Simulation summary

| Crystal | Space group | System | Theory | Remark | Result | experiment |
|---|---|---|---|---|---|---|
| trigonal ZrW5N6 | P-31m, No. 162 | +1% uniaxial strain along [1-100] | DFT-PBE | - | density of states within about 0.4 eV of the Fermi level 0.435 states/eV per atom; energy relative to the unstrained cell 1.275 meV/atom; uniaxial stress, positive in tension 3.950 GPa | - |
| monoclinic YScAl2N4 | P2/m, No. 10 | -1.5% biaxial strain in the (001) plane, other dimensions held | SevenNet-0 (machine-learned potential) | without LO-TO splitting | highest zone-center phonon frequency 750 cm⁻¹ | - |
| tetragonal Sn2TiSiO8 | I-4m2, No. 119 | - | DFT-PBEsol | - | lowest optical phonon at the zone centre (negative if imaginary) 73.76 cm⁻¹ | - |
| tetragonal BFN (Ba2FeNbO6) | I4/mmm, No. 139 | - | DFT-HSE06 | - | theoretical band gap 2.6 eV | - |
| orthorhombic Nb3MoO8 | Cmmm, No. 65 | -2% biaxial strain in the (100) plane | DFT-r2SCAN | - | longest distance from Nb to its first shell of neighbours 2.106 Å; strain normal to the (100) plane 0.947 % | - |
| orthorhombic ZrNbSiGe | Pmmm, No. 47 | - | PET-OMAD-S (machine-learned potential) | without LO-TO splitting | highest zone-center phonon frequency 349 cm⁻¹ | - |
| trigonal Ti5TaAl2C4 | P3m1, No. 156 | -1.2% biaxial strain in the (0001) plane | DFT-r2SCAN | - | density of states within about 0.4 eV of the Fermi level 0.315 states/eV per atom; energy relative to the unstrained cell 4.983 meV/atom; mean in-plane stress, positive in tension -5.058 GPa | - |
| cubic Zr6PtZn | Pm-3, No. 200 | - | SevenNet-0 (machine-learned potential) | - | shear modulus (Hill average) 13.74 GPa; Young's modulus (Hill average) 39.45 GPa; elastic constant C11 118.3 GPa; elastic constant C12 93.07 GPa; elastic constant C44 14.57 GPa | - |
| tetragonal AuIn | P4/mmm, No. 123 | +3% uniaxial strain along [001] | DFT-r2SCAN | - | theoretical band gap 0.0 eV | unstrained AuIn (phase not stated): band gap = 0 eV (a metal, no gap) |
| hexagonal Mg2Ni | P6222 | -1.2% biaxial strain in the (11-20) plane | DFT-PBE | - | lattice constant a 5.163 Å; lattice constant c 13.04 Å; density 3.516 g/cm³; mean distance to the nearest neighbour 2.630 Å; shortest distance from Mg to its first shell of neighbours 2.627 Å; longest distance from Mg to its first shell of neighbours 3.393 Å | unstrained Mg2Ni (Mg2Ni type, P6222): density = 3.46 g/cm³; unstrained Mg2Ni (P6222): a = 5.216, c = 13.2 Å |
| MgHg3S3Se | Pm | - | revPBE | doubtful: the gap is so narrow that the bands may be inverted | hole mass (harmonic mean over directions) 0.127 m_e | - |
| monoclinic MgGa2S2Se2 | C2, No. 5 | +0.75% biaxial strain in the (001) plane | DFT-PBEsol | - | lattice constant a 7.891 Å; lattice constant b 10.48 Å; lattice constant c 5.524 Å; density 3.894 g/cm³; mean distance to the nearest neighbour 2.353 Å; shortest distance from Ga to its first shell of neighbours 2.297 Å | - |
| orthorhombic Cd4Se2STe | Pmm2, No. 25 | +1.5% uniaxial strain along [100] | DFT-r2SCAN | doubtful | hole mass (harmonic mean over directions) 0.259 m_e | - |
| Si3C2Ge | I-4m2 | - | PET-MAD-S 1.6 (machine-learned potential) | - | elastic constant C44 134.2 GPa | - |
| orthorhombic CuAuTe | Cmcm, No. 63 | - | PET-OMat-S (machine-learned potential) | - | volume 23 Å³ per atom | - |
| tetragonal La2TiScO6 | P4/mmm, No. 123 | - | PET-OMat-S (machine-learned potential) | without LO-TO splitting | highest zone-center phonon frequency 707 cm⁻¹ | - |
| cubic NbCoPb | F-43m, No. 216 | - | DFT-PBEsol | - | lowest optical phonon at the zone centre (negative if imaginary) 182.2 cm⁻¹ | - |
| trigonal Mo2SeTe3 | P3m1, No. 156 | -1% uniaxial strain along [0001] | rVV10 | - | mean transverse strain 0.098 % | - |
| Ga3Te2Se | - | two-dimensional crystal, +4.5% biaxial strain in its plane | RPBE | doubtful | electron affinity 4.2 eV | - |
| beta-trilithium antimonide | - | - | DFT-r2SCAN | - | volume 18 Å³ per atom | volume = 17.75 Å³/atom (diffraction) |
| orthorhombic LiVSeO4 | Pnma, No. 62 | - | PBE+U | - | volume 12 Å³ per atom | - |
| orthorhombic Ta3NbS8 | Imm2, No. 44 | - | r²SCAN+rVV10 | doubtful | density of states within about 0.4 eV of the Fermi level 0.598 states/eV per atom | - |
| CaSrSn2O6 | Amm2 | - | rigid-ion Morse (force field) | - | lowest optical phonon at the zone centre (negative if imaginary) -29.95 cm⁻¹ | - |
| gallium(II) telluride (GaTe) | - | two-dimensional crystal | DFT-PBEsol | without LO-TO splitting | highest zone-center phonon frequency 289 cm⁻¹ | - |
| rhombohedral Tb2Cr15Ir2 | R-3m, No. 166 | - | DFT-PBE | - | lattice constant a 8.523 Å; lattice constant c 12.53 Å | - |
| rhombohedral Fe2Co4CdSi | R-3m, No. 166 | on the lattice of Fe2Co4ZnSi | DFT-PBEsol | - | mean distance to the nearest neighbour 2.303 Å; mean distance from the Cd site to its 14 nearest neighbours 2.616 Å | - |
| Mn3Co3Pt2 | P-4m2 | +1% uniaxial strain along [001] | DFT-PBE | - | lattice constant a 3.681 Å; lattice constant c 7.704 Å; density 11.64 g/cm³; mean distance to the nearest neighbour 2.603 Å; shortest distance from Co to its first shell of neighbours 2.603 Å; longest distance from Co to its first shell of neighbours 2.718 Å | - |
| wurtzite cuprous chloride | - | - | DFT-HSE06 | - | theoretical smallest direct gap 2.474 eV | CuCl (zincblende, F-43m): band gap = 3.4 eV |
| orthorhombic lanthanum diantimonide (LaSb2) | Cmce, No. 64 | - | PBE+D3(BJ) | - | formation energy -0.9 eV per atom | formation enthalpy = -276 kJ/mol (300 K, direct-reaction isoperibol calorimetry) |
| HfSn3S7Se | P3m1 | - | SevenNet-0+D3(BJ) (machine-learned potential) | - | formation energy -0.8 eV per atom | - |
| TaNb2P3 | I4/mmm | - | CHGNet 0.3.0 (machine-learned potential) | doubtful: it relaxed to a cell whose proportions differ from the given one's by over 8% | volume 17 Å³ per atom | - |
| zinc-blende ZnSe | F-43m | +1.2% biaxial strain in the (001) plane | DFT-PBEsol | doubtful | static dielectric constant 11 | unstrained ZnSe (cubic, F-43m): static permittivity = 9.1 (300 K) |